DFT results

formula & space group & case & functional & remark & result & lab value \\
\hline
Ni5Fe2 & C2/c & - & r2SCAN & - & volume 11 Å^3/atom & - \\
Mo3Gd2O12 & P-42_1m & - & r2SCAN & - & volume 17 Å^3/atom & Mo3Gd2O12 (C2/c): volume = 13.74 Å³/atom (300 K, diffraction) \\
Bi3CdZr5 & P6_3/mcm & (11-20) slab & r2SCAN & - & surface energy σ 1.1 J/m^2 & - \\
Sn3S4 & C2/m & Zn_i center & a hydrogen-like model (on r²SCAN+rVV10's band mass) & a hydrogen-like estimate & donor CTL below the CB minimum 0.00 eV; deepest defect level measured from the nearest band edge 0.01 eV & - \\
Pd2YSr & P2_1/m & (101) slab & r²SCAN+rVV10 & - & surface energy σ 1.0 J/m^2 & - \\
Zr15MnO32 & P1 & - & HSE06 & - & calculated VBM–CBM gap 2.9 eV & - \\
Al2Ti5C3 & R-3m & - & r2SCAN & - & volume 13 Å^3/atom & - \\
M-Ta3LiO8 & - & - & HSE06 & - & calculated VBM–CBM gap 5.0 eV & - \\